Computed values

compound; symmetry; case; experiment; functional; remark; result
Ca7O48PbPd8Te8; P-3; -; -; r2SCANh; -; V/N 13.0 A^3/atom
AlNi7S16; R-3; -; -; r²SCAN; the magnetic order is undecided; magnetic moment per atom 0.08 Bohr magnetons per atom
brownmillerite In2O5Sr2; Ima2; -; -; a search for surface states (r2SCAN); may differ on a face or cut of like energy; "computed energy depth to which empty surface states extend into the bandgap 0.02 eV; computed in-gap extent of occupied surface states above the bulk VBM 0.00 eV; computed total extent of surface states into the band gap 0.02 eV"
AlFe8; R-3; (10-11) surface plane; -; r²SCAN; -; E_vac − EF 4.23 eV
ordered LaTe0.75S0.25; R-3m; -; -; r²SCAN; -; "modulus of rigidity (G) 28 GPa; elastic modulus 73 GPa"
B3Pd16; C2/c; (100) surface plane; -; r²SCAN; -; surface energy σ 1.73 J m⁻²
ordered CdSe0.75S0.25; Pmn2_1; cobalt interstitial (Co_i); -; the study of a defect (r2SCAN, against HSE06's band edges); -; "defect formation enthalpy at mid-gap EF under the growth conditions most favourable to the defect 1.21 eV; energy to form the interstitial from its elemental reservoir at a mid-gap Fermi level 1.21 eV"
SeSi; Pnma; -; -; G0W0 with spin-orbit coupling; -; computed electronic band gap 0.57 eV
Ba4CuO12W2Y; R-3m; -; -; r²SCAN; -; "density 7.27 g/cm^3; energy relative to the most stable decomposition products 33 meV/atom; atomization energy per atom 6.18 eV/atom"
AlO2Rb; Pbca; -; AlO2Rb (Fd-3m): volume = 15.47 Å³/atom (diffraction); r²SCAN; -; V/N 15.4 A^3/atom
Al2Cu2SSe3; C2; -; -; r²SCAN; -; "density 4.50 g/cm^3; energy relative to the most stable decomposition products 4 meV/atom; atomization energy per atom 3.99 eV/atom"
Ba2Sb3Sn; Pnma; (102) surface plane; -; r2SCAN+rVV10; -; E_vac − EF 2.96 eV